Simulation summary

[MACE-MPA-0 (machine-learned potential)] YHF (F-43m), at 12 GPa: mean atomic volume = 11.9 Å³ per atom
[PET-OMAD-S (machine-learned potential)] Zr3Ti4N7 (C2/m) (remark: without LO-TO splitting): ω_max(Γ) = 624 cm-1
[SevenNet-0 (machine-learned potential)] Zr3Mg (#223): formation energy = 0.05 eV/atom
[HSE06@PBE] KAgBrI (R3m), at 1 GPa: calculated lowest direct bandgap = 3.376 eV
[rev-vdW-DF2] HfSnS4 (#156): electron effective mass = 0.56 m0
[LDA+U] Li2CoTiO4 (P-1): highest spin moment of any atom = 2.612 Bohr magnetons
[r2SCAN] ThCr2Si2-type KNi2Se2 (I4/mmm), at 4.5 GPa: mean atomic volume = 18.4 Å³ per atom [expt.: KNi2Se2 (I4/mmm) at ambient pressure: volume 20.49 Å³/atom (300 K, diffraction)]
[PBE] Li2TaNbO6 (R3), +0.75% shear strain between [11-20] and [0001]: calculated lowest direct bandgap = 3.542 eV